Simulation summary

Within PET-OMAD-S (machine-learned potential), cubic barium stannate (5 GPa) is found to have a VRH shear modulus G of 104.0 GPa, a Hill-averaged Young's modulus of 260.0 GPa, an elastic tensor component C11 of 321.6 GPa, an elastic tensor component C12 of 99.14 GPa, an elastic tensor component C44 of 99.44 GPa and a Poisson's ratio (Hill) of 0.250. Experimentally, BaSnO3 (Pm-3m) at ambient pressure has a Young's modulus of 244 GPa (powder, ultrasonic pulse-echo) and a Poisson's ratio of 0.22 (ceramic, 298 K, 95% dense, derived from measured E and G). Experimentally, BaSnO3 (cubic, Pm-3m) at ambient pressure has a shear modulus of 99.9 GPa (ceramic, 298 K, about 95% dense).

Within PET-OMAD-S (machine-learned potential), B1 zinc oxide (3 GPa) is found to have a VRH shear modulus G of 77.03 GPa, a Hill-averaged Young's modulus of 205.0 GPa, an elastic tensor component C11 of 278.9 GPa, an elastic tensor component C12 of 162.9 GPa, an elastic tensor component C44 of 93.17 GPa and a Poisson's ratio (Hill) of 0.331. In experiments on ZnO (P63mc) at ambient pressure, the Young's modulus is 125 GPa (ceramic, approximate, extrapolated to zero porosity, ultrasonic velocity). In experiments on ZnO (wurtzite, P63mc) at ambient pressure, the Poisson's ratio is 0.353 (Voigt average from measured single-crystal stiffnesses). In experiments on ZnO (zincite, P63mc) at ambient pressure, the shear modulus is 44.2 GPa (polycrystal, 298 K, 99% dense, ultrasonic interferometry).

Within PBEsol, CsK3F4 [Pm-3m] is found to have a VRH shear modulus G of 14.91 GPa, a Hill-averaged Young's modulus of 38.41 GPa, a frequency of the highest optical mode at Γ in the computed cell of 240.7 cm-1, an energy relative to the composition-weighted average of CsF and KF in their Fm-3m forms of 45.90 meV per atom, a Poisson's ratio (Hill) of 0.288 and a polycrystalline longitudinal elastic wave velocity vl of 3.962 km s⁻¹.

Within PET-OMAD-S (machine-learned potential), anatase titanium dioxide [I4_1/amd] is found to have a VRH shear modulus G of 53.91 GPa, a Hill-averaged Young's modulus of 147.8 GPa, a Poisson's ratio (Hill) of 0.371, a polycrystalline longitudinal elastic wave velocity vl of 8.185 km s⁻¹, a polycrystalline transverse sound velocity of 3.711 km s⁻¹ and a θD from the mean sound velocity of 555.3 K. Experiment gives TiO2 (P42/mnm) a Poisson's ratio of 0.28 (296 K, purity 99.6%, sample density 4.01 g/cm3). Experiment gives TiO2 (phase not stated) a shear modulus of 111 GPa, a transverse speed of sound of 5.15 km/s (isotropic average) and a Debye temperature of 760 K (calorimetric, low-temperature limit). Experiment gives TiO2 (rutile, P42/mnm) a longitudinal speed of sound of 9400 m/s (average value). Experiment gives TiO2 (tetragonal) a Young's modulus of 283 GPa.

zincblende boron phosphide [F-43m] was studied in PET-OMAD-S (machine-learned potential), where its VRH shear modulus G equals 133.6 GPa, its Hill-averaged Young's modulus equals 313.4 GPa, its elastic tensor component C11 equals 300.2 GPa, its elastic tensor component C12 equals 89.26 GPa, its elastic tensor component C44 equals 156.6 GPa and its Poisson's ratio (Hill) equals 0.173. As measured, it has a shear modulus of 136 GPa, a Young's modulus of 324 GPa, a C11 of 315 GPa (zincblende), a C12 of 100 GPa (zincblende, 298 K, Brillouin scattering), a C44 of 190 GPa (single crystal, picosecond interferometry at room temperature) and a Poisson's ratio of 0.15 (polycrystal, derived from nanoindentation modulus and X-ray bulk modulus).

ordered In0.25Al0.75Sb [P-43m] was studied in PET-OMAD-S (machine-learned potential), where its VRH shear modulus G equals 26.42 GPa, its Hill-averaged Young's modulus equals 67.09 GPa, its elastic tensor component C11 equals 72.52 GPa, its elastic tensor component C12 equals 36.57 GPa, its elastic tensor component C44 equals 34.20 GPa and its Poisson's ratio (Hill) equals 0.270.

InBN2 [P-4m2] was studied in SevenNet-0 (machine-learned potential), where its VRH shear modulus G equals 58.03 GPa, its Hill-averaged Young's modulus equals 156.4 GPa, its elastic tensor component C11 equals 293.9 GPa, its elastic tensor component C12 equals 79.99 GPa, its elastic tensor component C13 equals 124.3 GPa and its elastic tensor component C33 equals 303.7 GPa.

Li5Zr2 [R-3m] was studied in PET-OMat-S (machine-learned potential), where its VRH shear modulus G equals 12.52 GPa, its Hill-averaged Young's modulus equals 32.51 GPa, its elastic tensor component C11 equals 48.34 GPa, its elastic tensor component C12 equals 17.65 GPa, its elastic tensor component C13 equals 12.85 GPa and its elastic tensor component C33 equals 58.64 GPa.

Within PBEsol, ZrPtGe [F-43m] (-1% uniaxial strain along [110]) is found to have a VRH shear modulus G of 65.14 GPa, a Hill-averaged Young's modulus of 172.2 GPa, an E(ε) − E(0) of 1.104 meV per atom, a uniaxial normal stress (compression negative) of -1.768 GPa and a Poisson's ratio (Hill) of 0.322.

Nb2VCN2 [I4mm] was studied in PET-OMAD-S (machine-learned potential), where its VRH shear modulus G equals 152.2 GPa, its Hill-averaged Young's modulus equals 387.6 GPa, its elastic tensor component C11 equals 483.4 GPa, its elastic tensor component C12 equals 272.2 GPa, its elastic tensor component C13 equals 118.5 GPa and its elastic tensor component C33 equals 580.6 GPa.

Within MACE-MPA-0 (machine-learned potential), TaNbMo2 [Fm-3m] is found to have a VRH shear modulus G of 75.19 GPa, a Hill-averaged Young's modulus of 205.9 GPa, an elastic tensor component C11 of 468.9 GPa, an elastic tensor component C12 of 159.6 GPa, an elastic tensor component C44 of 44.27 GPa and a Poisson's ratio (Hill) of 0.369.

ordered Sc0.5Al0.5N [P-4m2] (+2% biaxial strain parallel to (001)) was studied in PBEsol, where its VRH shear modulus G equals 58.39 GPa, its Hill-averaged Young's modulus equals 156.3 GPa, its elastic tensor component C11 equals 275.4 GPa, its elastic tensor component C12 equals 73.88 GPa and its elastic tensor component C13 equals 142.1 GPa.

Within PET-OMAD-S (machine-learned potential), TaW2 [I4/mmm] is found to have a VRH shear modulus G of 94.71 GPa, a Hill-averaged Young's modulus of 252.4 GPa, an elastic tensor component C11 of 379.3 GPa, an elastic tensor component C12 of 192.2 GPa, an elastic tensor component C13 of 189.0 GPa and an elastic tensor component C33 of 358.2 GPa.

cubic gallium antimonide (-1% biaxial strain parallel to (001)) was studied in PBEsol, where its VRH shear modulus G equals 31.31 GPa, its Hill-averaged Young's modulus equals 78.94 GPa, its E(ε) − E(0) equals 1.670 meV per atom, its average in-plane normal stress (+ tensile, − compressive) equals -0.876 GPa, its Poisson's ratio (Hill) equals 0.261 and its polycrystalline longitudinal elastic wave velocity vl equals 4.139 km s⁻¹. In the lab, unstrained GaSb (F-43m) shows a Poisson's ratio of 0.248 (isotropic average of measured elastic constants) and a longitudinal speed of sound of 4.26 km/s (298 K). In the lab, unstrained GaSb (sphalerite, F-43m) shows a Young's modulus of 76 GPa. In the lab, unstrained GaSb (zincblende, F-43m) shows a shear modulus of 35.4 GPa (isotropic polycrystal average).

KLaO2 [R-3m] was studied in PBEsol, where its VRH shear modulus G equals 38.14 GPa, its Hill-averaged Young's modulus equals 97.16 GPa, its elastic tensor component C11 equals 166.8 GPa, its elastic tensor component C12 equals 59.36 GPa and its elastic tensor component C13 equals 32.63 GPa.

Within PET-OMAD-S (machine-learned potential), Mg3PbS4 [Pm-3m] is found to have a VRH shear modulus G of 40.89 GPa, a Hill-averaged Young's modulus of 102.0 GPa, a frequency of the highest optical mode at Γ in the computed cell of 263.8 cm-1, an energy relative to the composition-weighted average of PbS and MgS in their Fm-3m forms of 139.0 meV per atom, a Poisson's ratio (Hill) of 0.248 and a polycrystalline longitudinal elastic wave velocity vl of 5.359 km s⁻¹.

Within PBE+D3(BJ), H2CdO2 [P-3m1] (+1% biaxial strain in the (0001) plane) is found to have a VRH shear modulus G of 23.52 GPa, a Hill-averaged Young's modulus of 60.42 GPa, an elastic tensor component C11 of 107.8 GPa, an elastic tensor component C12 of 50.60 GPa and an elastic tensor component C13 of 22.27 GPa.

MgGeN2 (magnesium germanium nitride) [R3m] was studied in PET-MAD-S 1.6 (machine-learned potential), where its VRH shear modulus G equals 81.10 GPa, its Hill-averaged Young's modulus equals 202.9 GPa, its elastic tensor component C11 equals 272.7 GPa, its elastic tensor component C12 equals 83.90 GPa, its elastic tensor component C13 equals 47.69 GPa and its elastic tensor component C33 equals 316.7 GPa.

hexagonal close-packed lutetium was studied in PBEsol, where its VRH shear modulus G equals 35.48 GPa, its Hill-averaged Young's modulus equals 86.39 GPa, its elastic tensor component C11 equals 99.49 GPa, its elastic tensor component C12 equals 30.12 GPa, its elastic tensor component C13 equals 23.94 GPa and its elastic tensor component C33 equals 103.8 GPa. Measurements on it find a shear modulus of 27.2 GPa (single crystal, Hill average of measured single-crystal constants), a Young's modulus of 68.6 GPa, a C11 of 86.2 GPa (single crystal), a C12 of 32 GPa (single crystal, ultrasonic), a C13 of 28 GPa (hcp, single crystal, 300 K) and a C33 of 80.9 GPa (295 K, measured values compiled by Hearmon).

wurtzite gallium nitride (-1% biaxial strain parallel to (0001)) was studied in PBEsol, where its VRH shear modulus G equals 107.5 GPa, its Hill-averaged Young's modulus equals 274.0 GPa, its elastic tensor component C11 equals 362.1 GPa, its elastic tensor component C12 equals 145.3 GPa and its elastic tensor component C13 equals 101.0 GPa. Measurements on unstrained GaN (P63mc) find a shear modulus of 118 GPa, a Young's modulus of 308 GPa (single crystal) and a C11 of 390 GPa (single crystal, 300 K). Measurements on unstrained GaN (wurtzite, P63mc) find a C12 of 141 GPa (300 K) and a C13 of 106 GPa.

Within PET-MAD-S 1.6 (machine-learned potential), ScIrSi3 [I4mm] is found to have a VRH shear modulus G of 36.20 GPa, a Hill-averaged Young's modulus of 99.61 GPa, an elastic tensor component C11 of 152.3 GPa, an elastic tensor component C12 of 117.1 GPa, an elastic tensor component C13 of 106.4 GPa and an elastic tensor component C33 of 269.0 GPa.

Within PBEsol, α-potassium bifluoride [I4/mcm] is found to have a VRH shear modulus G of 15.03 GPa, a Hill-averaged Young's modulus of 38.47 GPa, an elastic tensor component C11 of 52.36 GPa, an elastic tensor component C12 of 25.19 GPa, an elastic tensor component C13 of 15.06 GPa and an elastic tensor component C33 of 48.63 GPa.

In3P2Sb [I-4m2] was studied in PBEsol, where its VRH shear modulus G equals 26.45 GPa, its Hill-averaged Young's modulus equals 68.66 GPa, its elastic tensor component C11 equals 97.95 GPa, its elastic tensor component C12 equals 27.94 GPa, its elastic tensor component C13 equals 44.58 GPa and its elastic tensor component C33 equals 79.49 GPa.

Within PBEsol, CaCd2Sb2 [P-3m1] is found to have a VRH shear modulus G of 19.56 GPa, a Hill-averaged Young's modulus of 51.24 GPa, an elastic tensor component C11 of 82.30 GPa, an elastic tensor component C12 of 34.54 GPa, an elastic tensor component C13 of 25.92 GPa and an elastic tensor component C33 of 69.82 GPa.